DFT results

D03 Fe3Ga (Fm-3m)
functional: LDA
volume: 10.9 Å³ per atom
experimental value: Fe3Ga (Pm-3m): volume = 12.67 Å³/atom (diffraction)

chalcopyrite CdGeAs<sub>2</sub>
functional: revPBE+D3
volume: 24.8 Å³ per atom

CoGa<sub>2</sub>O<sub>4</sub> (No. 74)
functional: revPBE
volume: 10.8 Å³ per atom

Re3B (Cmcm)
functional: PBE+D3
volume: 12.3 Å³ per atom
experimental value: volume = 12.21 Å³/atom (diffraction)

cubic CoSe<sub>2</sub>
functional: r2SCAN
volume: 17.0 Å³ per atom
experimental value: volume = 16.76 Å³/atom (diffraction)

perovskite KZnF<sub>3</sub> (No. 221)
functional: r²SCAN+D3
volume: 13.1 Å³ per atom
experimental value: volume = 13.29 Å³/atom (diffraction)

rock-salt RbBr (No. 225)
functional: B3LYP
volume: 44.2 Å³ per atom
experimental value: volume = 40.65 Å³/atom (diffraction)

cassiterite (SnO<sub>2</sub>)
functional: HSE06
volume: 12.0 Å³ per atom
experimental value: volume = 11.92 Å³/atom (diffraction)

fluorite-type SrCl<sub>2</sub>
functional: HSE06+D3
volume: 27.4 Å³ per atom
experimental value: volume = 28.23 Å³/atom (diffraction)

stibiocolumbite (NbSbO<sub>4</sub>)
functional: PBEsol
volume: 13.4 Å³ per atom
experimental value: volume = 13.47 Å³/atom (diffraction)

Hg<sub>2</sub>SO<sub>4</sub> (No. 13)
functional: HSE06+D3
volume: 16.8 Å³ per atom
experimental value: volume = 16.61 Å³/atom (diffraction)

columbite-type CaNb<sub>2</sub>O<sub>6</sub>
functional: r2SCAN
volume: 12.6 Å³ per atom
experimental value: volume = 12.41 Å³/atom (diffraction)

RbAuI<sub>3</sub> (No. 12)
functional: B3LYP
remark: it relaxed far from the starting structure
volume: 50.5 Å³ per atom
experimental value: volume = 40.85 Å³/atom (295 K, diffraction)

CsTa3O12Se2 (#164)
functional: rVV10
volume: 15.9 Å³ per atom
experimental value: volume = 15.47 Å³/atom (293 K, diffraction)

ZnTa<sub>2</sub>O<sub>6</sub> (No. 136)
functional: PBE
volume: 11.8 Å³ per atom
experimental value: ZnTa2O6 (Pbcn): volume = 11.32 Å³/atom (diffraction)

cubic UO<sub>2</sub>
functional: r²SCAN+D4
volume: 13.6 Å³ per atom
experimental value: volume = 13.63 Å³/atom (diffraction)